Computed values

| Formula | Space group | System | lab value | Theory | Remark | Result |
|---|---|---|---|---|---|---|
| Y2CoAl4Ge2 | I4/mmm | - | - | DFT (PBEsol) | - | E_form -0.70 eV/atom |
| 1T'-molybdenum ditelluride | - | isolated sheet, 1 layer | MoTe2 (1T' (monoclinic), P21/m): work function = 4.5 eV (film, UPS) | r2SCAN+D3(BJ) | - | work function 4.65 eV |
| SrAgP | P63/mmc | (11-20) surface, 8.7 Å film | - | r2SCAN meta-GGA | - | ionization potential (IP) 3.60 eV |
| Nb6RhAu | Pm-3 | neutral Rh_Au, 32-atom cell, from the pure elements | - | r2SCAN meta-GGA | - | E_f -0.67 eV |
| BaSnO3 | Imma | Ga substituting for Sn, 1 in 6 | - | DFT (PBEsol) | - | lattice parameter a 5.802 Å; unit-cell parameter b 8.218 Å; lattice parameter c 5.797 Å; average distance from the dopant site to its 6 nearest neighbors 2.018 Å; per-atom volume change ΔV/V_0 -1.351 % |
| Y2NiAl4Si2 | I4/mmm | - | - | DFT (PBEsol) | - | theoretical band gap 0.00 eV |
| Sc2TaNbGe2 | P-4m2 | (001) surface, 22.1 Å film | - | HSEsol | - | work function 2.58 eV |
| Hf2ScNb5C8 | Cmmm | far pair | - | HSE06 hybrid DFT | - | DOS within ~0.4 eV of E_F 0.238 states/eV per atom |
| CuAsSe2 | - | (100) film, about 8 Å thick (on the ordered crystal's own axes) | - | MS0 | - | ionization potential (IP) 4.95 eV |
| Hf5In2 | C2/m | (100) surface plane, 18.9 Å film | - | DFT-LDA | - | work function 3.94 eV |
| Ba2AgZn3In4 | C222 | Cd_In (site 2 of 3), 1 in 12 | - | r2SCAN meta-GGA | - | DOS within ~0.4 eV of E_F 0.505 states/eV per atom |
| wurtzite zinc sulfide | P63mc | Cr_Zn, 12.5% Cr | undoped ZnS (2H, P63mc): band gap = 3.91 eV (2 K, gap at Gamma) | HSE06 hybrid DFT | doubtful | theoretical largest gap near E_F 1.613 eV |
| Ba3La6Co2Cu | P-31m | - | - | HISS | doubtful: the cell and its end members may not have kept one structure | formation energy referenced to the P-3m1 phases of BaLa2Co and BaLa2Cu -33.09 meV atom⁻¹ |
| SiN2 | Pa-3 | Cu substituting for Si, 1 in 8 | - | r2SCAN meta-GGA | - | substitution energy E_sub 5.54 eV |
| TiV2Mo | F-43m | (110) surface plane, 6.5 Å film | - | PET-OMat-S (machine-learned potential) | - | specific surface energy 2.07 J/m² |
| Co3NiSiGe | Pmn21 | - | - | r2SCAN meta-GGA | - | DOS within ~0.4 eV of E_F 0.517 states/eV per atom; spin polarisation near the Fermi level -26.70 %; largest on-site spin moment 1.169 Bohr magnetons |
| A15 Nb3Ge | Pm-3n | Rh substituting for Ge, 12.5% Rh | - | r2SCAN meta-GGA | - | lattice parameter a 5.146 Å; average distance from the dopant site to its 12 nearest neighbors 2.891 Å; per-atom volume change ΔV/V_0 -0.101 % |
| Pd6AgZn2 | Fmmm | - | - | DFT (PBEsol) | - | E_form -0.27 eV/atom |
| BeCdPb2As4 | I-42m | - | - | DFT (PBEsol) | - | E_form 0.04 eV/atom |
| Ba5LaO6 | C2/m | - | - | vdW-DF-cx | - | DOS within ~0.4 eV of E_F 0.181 states/eV per atom |
| stannite Cu2HgGeS4 | - | Pt_Cu, 1 in 8 | - | r2SCAN meta-GGA | - | lattice parameter a 5.506 Å; lattice parameter c 10.59 Å; average distance from the dopant site to its 4 nearest neighbors 2.359 Å; per-atom volume change ΔV/V_0 0.892 % |
| CoPdZnO4 | Imma | - | - | DFT (PBEsol) | - | DOS within ~0.4 eV of E_F 0.387 states/eV per atom |
| Hf4Zr3Ti3Cu2 | R-3m | - | - | PET-OMAD-S (machine-learned potential) | - | E_form 0.08 eV/atom |
| TiSi2C3 | Imm2 | (100) surface, 9.4 Å film | - | mTASK | - | ionization potential (IP) 4.45 eV |